Calculated properties

- TaSbO$_5$ (space group Pm, monoclinic), uniaxial [010] strain of +2.4%: DFT (PBEsol) volume per atom 14 A^3/atom
- KBiHf2O6 (space group Amm2), +0.8% biaxial strain in the (001) plane: PET-OMAD-S (machine-learned potential) volume per atom 14 A^3/atom
- ordered Ba$_2$ZnAs$_{0.5}$P$_{0.5}$Bi (space group Cm, monoclinic): PBE+D3(BJ) (remark: doubtful) harmonic average of the effective mass of holes over crystal directions 0.232 m0
- defect chalcopyrite CdGa$_2$Se$_4$: GLLB-SC calculated band gap 2.4 eV; vs expt.: band gap = 2.43 eV (defect chalcopyrite, 298 K)
- zinc blende AlP, -1.6% biaxial strain parallel to (001): PBEsol+D3(BJ) wavenumber of the lowest-lying optical phonon at the Brillouin zone centre (negative if imaginary) 452.0 cm-1
- ordered GaP$_{0.5}$Sb$_{0.5}$ (space group R3m, rhombohedral): DFT (PBE) length of lattice vector a 4.146 angstrom, c-axis lattice parameter 20.39 angstrom, density 4.796 g/cc, mean nearest-neighbour distance 2.465 angstrom, min. P–1NN distance 2.380 angstrom, d$_{max}$ from P to its first coordination shell 2.497 angstrom
- SnGe$_2$S$_3$ (space group P$\bar{3}$m1, trigonal): SevenNet-l3i5 (machine-learned potential) Hill-averaged shear modulus G$_H$ 28.98 GPa, isotropic Young's modulus in the Voigt–Reuss–Hill (VRH) scheme 74.66 GPa, elastic constant C$_{11}$ 95.69 GPa, elastic constant C$_{12}$ 35.48 GPa, elastic constant C$_{13}$ 46.94 GPa, elastic constant C$_{33}$ 78.97 GPa
- SnAs (space group Fm-3m), on the lattice of SnP: PET-MAD-S 1.6 (machine-learned potential) aggregate compressional wave velocity V$_P$ 4.637 km/s, isotropic aggregate V$_S$ 2.253 km/s, θ$_D$ from the mean sound velocity 271.6 K; vs expt.: unstrained SnAs (Fm-3m): Debye temperature = 204 K (single crystal, calorimetric, T^3 term of low-temperature specific heat)
- MnBN$_2$ (space group P$\bar{3}$m1, trigonal), pressurized to 8 GPa: rev-vdW-DF2 length of lattice vector a 2.582 angstrom, c-axis lattice parameter 12.09 angstrom, density 4.458 g/cc, mean nearest-neighbour distance 1.622 angstrom
- FeCo$_2$Ni (space group P4/mmm, tetragonal), -0.5% biaxial strain parallel to (100): DFT (PBEsol) volume per atom 11 A^3/atom
- anti-K2NiF4-type Ca$_4$Bi$_2$O: r2SCAN meta-GGA (remark: without LO-TO splitting) highest Γ-point phonon frequency 316 cm-1
- GaSe, freestanding sheet, +3% in-plane uniaxial strain perpendicular to the shortest lattice vector, other dimensions fixed: r²SCAN+D3(BJ)-ATM EA 3.8 eV
- TiSiC$_2$ (space group R3m, rhombohedral): DFT (PBEsol) volume per atom 12 A^3/atom
- TaW (space group Cmmm), +3% uniaxial strain along [010]: DFT (PBE) length of lattice vector a 3.210 angstrom, b 4.761 angstrom, c-axis lattice parameter 4.511 angstrom, density 17.57 g/cc, mean nearest-neighbour distance 2.768 angstrom, min. W–1NN distance 2.768 angstrom
- MnCoPt$_2$Ni$_4$ (space group Pmm2, orthorhombic): DFT (PBE) density 12.25 g/cc, mean nearest-neighbour distance 2.528 angstrom, length of lattice vector a 3.667 angstrom, b 3.717 angstrom, c-axis lattice parameter 7.350 angstrom, average distance from the Co site to its 12 nearest neighbors 2.554 angstrom
- Ge3Si (space group P-6m2), +1.5% uniaxial strain along [0001]: r2SCAN meta-GGA total energy per atom referenced to zero strain 2.370 meV atom⁻¹, σ$_{uniaxial}$ (tensile > 0) 2.485 GPa